Computed values

Within DFT-PBE, ordered In0.125Al0.875N (P3m1, trigonal) is found to have a harmonic mean of the directional hole effective masses of 0.811 m_0.
Within revTPSS, Pb5C4Ge (R3m, rhombohedral) (at 5 GPa) is found to have a near-Fermi-level density of states (DOS, window half-width ≈ 0.2 eV) of 0.190 states/eV per atom.
Within PBE0@PBE, Mg2ZnO3 (magnesium zinc oxide) (P-3m1, trigonal) is found to have a calculated electronic band gap of 5.61 eV.
In4AlGa3N7P (Pm, monoclinic) (+3% biaxial strain in the (001) plane) was studied in DFT (LDA), where its calculated electronic band gap equals 0.00 eV.
Within DFT-PBEsol, KCeHf2O6 (Amm2) (at 15 GPa) is found to have a length of lattice vector a of 8.045 angstrom, a unit-cell edge length b of 5.585 angstrom, a c-axis lattice parameter of 5.585 angstrom, a ρ of 8.368 g cm⁻³, an average nearest-neighbor distance ⟨d_NN⟩ of 2.140 angstrom and a ⟨d_NN⟩ (Ce site, 5-fold coordination) of 2.624 angstrom.
Within DFT-PBEsol, TaTiC2 (P4/mmm) is found to have a near-Fermi-level density of states (DOS, window half-width ≈ 0.2 eV) of 0.296 states/eV per atom and a mean Fermi velocity ⟨v_F⟩ of 6.951 10⁵ m/s.
Within DFT-PBE, hP12-WB2 (P63/mmc) (-1.6% biaxial strain in the (10-10) plane) is found to have an atomic volume of 9.0 Å³/atom. As measured, unstrained WB2 (P63/mmc) has a volume of 8.91 Å³/atom (diffraction).
NbMnB2 (Amm2) (no spin) was studied in PW91, where its calculated electronic band gap equals 0.00 eV.